{"formula": "Y4SnPTe2", "sg": "P2/m", "case": "neutral P_Te (site 2 of 2), 32-atom cell", "xc": "r²SCAN", "mean outward NN displacement Δr around the defect [Å]": -0.185, "largest host-atom relaxation distance [Å]": 0.203}
{"formula": "YMn6Ge6", "sg": "P6/mmm", "xc": "r²SCAN", "net magnetization [μ_B/atom]": 1.00}
{"formula": "ordered Sn0.5Ge0.5S0.5Se0.5", "sg": "P21/m", "xc": "r2SCAN+rVV10", "formation energy from the elements [eV/atom]": -0.38}
{"formula": "Ti2W10AlCu3", "sg": "Fmm2", "xc": "BEEF-vdW", "electronic DOS in a window of about ±0.4 eV centered on the Fermi energy [states/eV per atom]": 0.972}
{"formula": "SrIrZn2", "sg": "P63/mmc", "case": "Au_Zn, 1 in 16", "xc": "optPBE-vdW", "remark": "doubtful: it includes the strain energy of another functional's geometry", "substitution energy E_sub [eV]": 0.00}
{"formula": "HfVS4", "sg": "P-3m1", "case": "Ti_V, 1 in 6", "xc": "r2SCAN+D3(BJ)", "electronic DOS in a window of about ±0.4 eV centered on the Fermi energy [states/eV per atom]": 0.335, "spin polarization around the Fermi energy [%]": 85.49, "net magnetic moment of the simulation cell (spin only) [μ_B]": 5.047, "maximum site-projected spin moment [μ_B]": 1.300}
{"formula": "ZnO2", "sg": "Pa-3", "xc": "LDA", "calculated largest gap near EF [eV]": 2.211, "calculated ε(lowest unoccupied) − ε(highest occupied) [eV]": 2.211, "measured": "ZnO2 (Pa-3): band gap 4.6 eV (nanostructure, optical absorption)"}
{"formula": "Sr2Au3Ga", "sg": "Pmm2", "xc": "HSE12s", "mean atomic volume [A^3/atom]": 25.8}
{"formula": "Ge11Si", "sg": "P1", "case": "neutral V_Ge (site 2 of 6), 36-atom cell", "xc": "GGA-PBEsol", "calculated ε(lowest unoccupied) − ε(highest occupied) [eV]": 0.000}
{"formula": "Zr3GeSi", "sg": "C2/m", "case": "Sn substituting for Si, 1 in 6", "xc": "r²SCAN", "lattice constant a [Å]": 10.18, "lattice constant b [Å]": 10.21, "lattice parameter c [Å]": 3.742, "average of the 9 shortest interatomic distances from the doping site [Å]": 2.878, "relative change in mean atomic volume [%]": 1.831}
{"formula": "VSe2", "sg": "P-6m2", "case": "S_Se (site 1 of 4), 1 in 24", "xc": "LDA", "electronic DOS in a window of about ±0.4 eV centered on the Fermi energy [states/eV per atom]": 0.524, "spin polarization around the Fermi energy [%]": -25.70, "net magnetic moment of the simulation cell (spin only) [μ_B]": 9.788, "maximum site-projected spin moment [μ_B]": 1.036}
{"formula": "La2PdAgGe2 (11-20) surface", "sg": "P-6m2", "case": "6.6 Å film", "xc": "HISS", "calculated Eg [eV]": 0.00}
{"formula": "Ti2HfMoC4", "sg": "C2/m", "xc": "HSE06", "electronic DOS in a window of about ±0.2 eV centered on the Fermi energy [states/eV per atom]": 0.263}
{"formula": "Rb4CuSi2O7", "sg": "P-1", "case": "neutral V_Rb (11-fold site), 28-atom cell", "xc": "WC", "net magnetic moment of the simulation cell (spin only) [μ_B]": 1, "maximum site-projected spin moment [μ_B]": 0.257}
{"formula": "In2GaPSb2", "sg": "P3m1", "case": "neutral Sb vacancy (next to 3 Ga and 1 In), 24-atom cell", "xc": "r²SCAN", "mean outward NN displacement Δr around the defect [Å]": -0.211, "largest host-atom relaxation distance [Å]": 0.623}
{"formula": "MgPdAuZn", "sg": "F-43m", "xc": "PET-OMat-S (machine-learned potential)", "mean atomic volume [A^3/atom]": 16.0}